YMn8Fe4 (space group Cm) by r²SCAN → volume 14.3 Å³/atom
AgO₈Se₂Tl (space group No. 12), (101̄) surface by r²SCAN → surface energy 0.31 J/m2
Zr8O3N2 (space group C2/m) by r²SCAN → volume 14.9 Å³/atom
In₅Ni₂Sc₄ (space group No. 10) by r²SCAN → bulk modulus 79 GPa
ordered MgSe₀.₅S₀.₅ (space group No. 33), (120) surface by r²SCAN → ionization energy 6.42 eV
γ-magnesium orthogermanate by HSE06, on the structure from r²SCAN, of the electrons alone, at long wavelengths → refractive index in HSE06 1.760, birefringence in HSE06 0.000; vs observed: refractive index 1.769 (powder, at 589 nm, grain immersion in white light)
CNTa₂ (space group No. 123) by r²SCAN → net moment 0.00 μB/atom
AgSn₄ (space group No. 68), (010) surface by r²SCAN → work function 4.21 eV
iron(II) thiocyanate (space group No. 12), (001) surface by r²SCAN → surface energy 0.03 J/m2
AgO₂Tl (space group No. 166) by r²SCAN+rVV10 → density 8.91 g/cm³, energy above competing phases 4 meV/atom, cohesive energy 3.39 eV/atom, states at Fermi level 0.13 per eV per atom
C₄Hf₂Ti₃ (space group No. 12) by the Boltzmann equation for a metal (r²SCAN, scaled by Ziman's formula, with PBEsol's spin-orbit correction) → phonon-limited resistivity at 77 K by Ziman's formula in r2SCAN, with any correction for spin-orbit coupling 1.21 μΩ cm
Al₈CoZr₂ (space group No. 123) by r²SCAN, from the Fermi surface → mean plasma frequency 4.45 eV